{"formula": "Al", "xc": "PBEsol", "volume [Å³ per atom]": 16.1, "experiment": "volume = 16.41 Å³/atom (diffraction)"}
{"formula": "NiSi", "sg": "Pmmn", "case": "+2.4% uniaxial strain along [010]", "xc": "RPBE", "volume [Å³ per atom]": 12.0, "experiment": "unstrained NiSi (Pnma): volume = 12.10 Å³/atom (diffraction)"}
{"formula": "AlN", "sg": "Fm-3m", "case": "at 1.5 GPa", "xc": "MEAM (force field)", "volume [Å³ per atom]": 8.5, "experiment": "AlN (P63mc) at ambient pressure: volume = 10.43 Å³/atom (diffraction)"}
{"formula": "SrPd2As2", "sg": "I4/mmm", "xc": "PBE", "volume [Å³ per atom]": 20.4}
{"formula": "YCr2CdO6", "sg": "Pm", "xc": "PBE+U", "volume [Å³ per atom]": 11.2}
{"formula": "LiSbCr4O8", "sg": "Imm2", "xc": "SevenNet-0 (machine-learned potential)", "remark": "doubtful", "volume [Å³ per atom]": 11.6}
{"formula": "HfRhGe", "sg": "P-62m", "case": "-1% biaxial strain in the (0001) plane", "xc": "PET-OMat-S (machine-learned potential)", "volume [Å³ per atom]": 16.5}
{"formula": "InAl2As2Sb", "sg": "Imm2", "xc": "MACE-MPA-0+D3(BJ) (machine-learned potential)", "volume [Å³ per atom]": 26.1}
{"formula": "ordered ZnSe0.5Te0.5", "sg": "P2", "case": "-1.2% biaxial strain in the (100) plane", "xc": "MACE-MPA-0 (machine-learned potential)", "volume [Å³ per atom]": 23.7}
{"formula": "ordered Ge0.5Si2.5N4", "sg": "Pm", "xc": "PBE", "volume [Å³ per atom]": 11.0}
{"formula": "Cs2Zn3N2Se", "sg": "P6/mmm", "xc": "LDA", "volume [Å³ per atom]": 27.3}
{"formula": "tetragonal double perovskite Sr2GaSbO6", "xc": "MACE-MPA-0 (machine-learned potential)", "volume [Å³ per atom]": 12.7}
{"formula": "Cs2SnPCl", "sg": "P-6m2", "xc": "PBEsol", "volume [Å³ per atom]": 40.7}
{"formula": "ordered Cd0.5Hg0.5S", "sg": "R3m", "xc": "Stillinger-Weber (force field)", "volume [Å³ per atom]": 25.0}
{"formula": "trigonal Te", "case": "at 2 GPa", "xc": "r2SCAN+rVV10+SOC", "volume [Å³ per atom]": 32.0, "experiment": "Te (P3121) at ambient pressure: volume = 33.94 Å³/atom (diffraction)"}
{"formula": "ordered Sn0.25Ge0.5Si0.25O2", "sg": "C2/m", "xc": "PBEsol", "volume [Å³ per atom]": 9.6}
{"formula": "simple cubic Sb", "xc": "PBE", "volume [Å³ per atom]": 30.0, "experiment": "volume = 31.55 Å³/atom (diffraction)"}
{"formula": "WMoS4", "sg": "P-6m2", "xc": "rev-vdW-DF2", "volume [Å³ per atom]": 17.9}
{"formula": "Ge3Sc2Se3Te3", "sg": "C2/m", "xc": "PBEsol", "volume [Å³ per atom]": 24.5}
{"formula": "Cu2ScAlO4", "sg": "C2/m", "case": "-0.5% uniaxial strain along [010]", "xc": "PET-OMat-S+D3(BJ) (machine-learned potential)", "volume [Å³ per atom]": 11.3}
{"formula": "WVCN", "sg": "I-4m2", "xc": "PET-OMat-S (machine-learned potential)", "volume [Å³ per atom]": 9.7}
{"formula": "CdBiO2Cl", "sg": "P2_1/m", "xc": "MACE-MPA-0+D3(BJ) (machine-learned potential)", "volume [Å³ per atom]": 19.1, "experiment": "volume = 18.65 Å³/atom (293 K, diffraction)"}
{"formula": "ordered In0.5Ga0.5P", "sg": "P3m1", "case": "-2.25% biaxial strain in the (10-10) plane", "xc": "MACE-MPA-0 (machine-learned potential)", "volume [Å³ per atom]": 23.2}
{"formula": "ordered GaSe0.875S0.125", "sg": "P3m1", "case": "-1% biaxial strain in the (0001) plane", "xc": "PBE+D3(BJ)", "volume [Å³ per atom]": 23.7}